DFT results

compound	symmetry	system	method	remark	result	lab value
rutile PdO2	-	-	PW91	-	volume 11.1 Å3/atom	-
OsTl2Br6	Fm-3m	-	r2SCAN	-	volume 30.4 Å3/atom	-
Ni3Fe	R-3m	at 9 GPa	EAM (force field)	-	volume 10.3 Å3/atom	Ni3Fe (Pm-3m) at ambient pressure: volume 11.14 Å³/atom (diffraction)
zinc-blende CdSe	-	+2% biaxial strain in the (001) plane, other dimensions held	bond-order (force field)	-	softest optical mode frequency at q = 0 (negative if unstable) 213.0 cm^-1	-
CoPt2NiSi4	Pm	-3% uniaxial strain along [001], other dimensions held	MACE-MPA-0 (machine-learned potential)	-	strain energy 10.72 meV/atom; uniaxial normal stress (compression negative) -8.802 GPa	-
Ge2ZrSnO6	R3m	-	PBEsol	-	conduction-band effective mass 0.73 mₑ	-
ordered SnS1.75Se0.25	R3m	-	PBE	-	volume 24.9 Å3/atom	-
Al3As2Sb	P3m1	-	PET-MAD-S 1.6 (machine-learned potential)	without LO-TO splitting	ω_max(Γ) 366 cm^-1	-